Computed values

* AlB2-type magnesium diboride (P6/mmm): PET-OMAD-S (machine-learned potential) bulk modulus B 153 GPa; vs observed: bulk modulus 142.5 GPa (ceramic, resonant ultrasound spectroscopy)
* In2AlN3 (P-3m1): DFT-PBEsol bulk modulus B 201 GPa
* Hf2ZrC2N (P3m1): DFT-PBEsol bulk modulus B 255 GPa
* SrPb3F8 (Pm-3m): DFT-PBEsol bulk modulus B 76 GPa
* platinum (Fm-3m): DFT-r2SCAN bulk modulus B 273 GPa; vs observed: bulk modulus 277 GPa (fcc)
* AlCuRh2 (P4/mmm): PET-OMAD-S (machine-learned potential) bulk modulus B 200 GPa
* carbon dioxide (I-42d): DFT-PBEsol bulk modulus B 148 GPa; vs observed: bulk modulus 136 GPa (V (partially collapsed β-cristobalite), EOS fit to 8-65 GPa data, XRD equation of state)
* RhAg3 (Pm-3m): DFT-PBEsol bulk modulus B 150 GPa
* TaAs (I41md): DFT-PBEsol bulk modulus B 191 GPa
* RuMoWTa (F-43m): MACE-MPA-0 (machine-learned potential) bulk modulus B 294 GPa
* Al2NP (P3m1): DFT (LDA) bulk modulus B 123 GPa
* zinc-blende gallium antimonide, +2.4% biaxial strain in the (001) plane: DFT-PBEsol bulk modulus B 46 GPa; vs observed: unstrained GaSb (zincblende, F-43m): bulk modulus 56 GPa